Computed values

crystal  symmetry  case  functional  result  measured
Pt₂Se₃Te  P3m1  neutral antisite selenium on the platinum sublattice (site 3 of 4), supercell size: 36 atoms  HISS  density of states within about 0.4 eV of the Fermi energy 0.159 states/eV per atom  -
Zr5Te6  P-3m1  Ti substituting for Zr (site 4 of 4), 1 in 15  r2SCAN meta-GGA  density of states within about 0.4 eV of the Fermi energy 0.574 states/eV per atom  -
CuY₂Mg₂  C2/c  -  GGA-PBEsol  density of states within about 0.4 eV of the Fermi energy 0.866 states/eV per atom  -
TaCo2Al  Fm-3m  -  rMS-RPBEl  density of states within about 0.4 eV of the Fermi energy 0.222 states/eV per atom; largest atomic spin magnetic moment 1.101 μB  ordered moment 0.75 μB (for Co)